Simulation summary

When a (100)-oriented chalcostibite copper antimony disulfide surface (thickness t = 9.2 Å) is calculated with HSE, the computed smallest valence-to-conduction band gap at the same k-point is 1.048 eV. In experiments on bulk CuSbS2 (orthorhombic chalcostibite, Pnma), the smallest direct gap is 1.41 eV (powder, UV-VIS-NIR diffuse reflectance). When a (110)-oriented Ge2N2O surface (Cmc21, #36) (thickness t = 9.8 Å) is calculated with GGA-PBEsol, the computed smallest valence-to-conduction band gap at the same k-point is 2.222 eV. We ran GGA-PBE on a (110)-oriented Pb2TeS surface (P4/mmm, #123) (thickness t = 12.6 Å) and found that its computed smallest valence-to-conduction band gap at the same k-point is 0.688 eV. We ran AM05 on the (110) surface of AgInTe2 (I-42d) (9.0 Å film) and found that its computed smallest valence-to-conduction band gap at the same k-point is 1.117 eV. Experiment gives bulk AgInTe2 (I-42d) a smallest direct gap of 1.12 eV (300 K, absorption). We ran HSE on the (11-20) surface of InGaZnO4 (R3m) (8.2 Å film) and found that its computed smallest valence-to-conduction band gap at the same k-point is 3.295 eV. In experiments on bulk InGaZnO4 (R-3m), the band gap is 3.5 eV (single crystal). We ran GGA-PBE on a (11-20)-oriented MgZnO2 surface (P3m1, #156) (thickness t = 6.6 Å) and found that its computed smallest valence-to-conduction band gap at the same k-point is 2.233 eV. Experimentally, MgZnO2 (alloy, P63mc) has a band gap of 4.5 eV (film). We ran HSE on the (11-20) surface of MgHgZnTe3 (P3m1) (9.0 Å film) and found that its computed smallest valence-to-conduction band gap at the same k-point is 2.192 eV. We ran HSE06@PBE on a (11-20)-oriented Al3As2Sb surface (P3m1, #156) (thickness t = 8.3 Å) and found that its computed smallest valence-to-conduction band gap at the same k-point is 1.776 eV. We ran PBEsol+D3 on a (11-20)-oriented bismuth antimonide surface (R3m, #160) (thickness t = 8.9 Å) (remark: doubtful: the gap is so narrow that the bands may be crossed or inverted) and found that its computed smallest valence-to-conduction band gap at the same k-point is 0.319 eV. We ran HSE06@PBE on a (010)-oriented AlGa5P6 surface (Cm, #8) (thickness t = 11.7 Å) and found that its computed smallest valence-to-conduction band gap at the same k-point is 2.404 eV. We ran rVV10 on AgBiPCl (R3m, #160) and found that its computed smallest valence-to-conduction band gap at the same k-point is 1.283 eV. When a (100)-oriented GaBP2 surface (P-4m2, #115) (thickness t = 12.3 Å) is calculated with r²SCAN+rVV10 (remark: doubtful: the gap is so narrow that the bands may be crossed or inverted), the computed smallest valence-to-conduction band gap at the same k-point is 0.288 eV. We ran AM05 on monoclinic sodium hydroxide (P21/m, #11) (remark: doubtful) and found that its computed smallest valence-to-conduction band gap at the same k-point is 2.957 eV. We ran GGA-PBEsol on the (100) surface of alpha-As2Te3 (C2/m) (13.9 Å film) and found that its computed smallest valence-to-conduction band gap at the same k-point is 0.646 eV. When bulk As2Te3 (monoclinic, C2/m) is measured, the band gap is 1.0 eV (0 K). We ran RPBE on a (110)-oriented zinc-blende boron nitride surface (thickness t = 3.8 Å) and found that its computed smallest valence-to-conduction band gap at the same k-point is 0.655 eV. Experimentally, BN (hexagonal (h-BN), P63/mmc) has a smallest direct gap of 6.4 eV (film, 300 K, photocurrent spectroscopy). We ran r²SCANh on a (11-20)-oriented zinc germanium nitride surface (R3m, #160) (thickness t = 4.8 Å) and found that its computed smallest valence-to-conduction band gap at the same k-point is 1.613 eV. In experiments on bulk ZnGeN2 (Pna21), the band gap is 3.2 eV.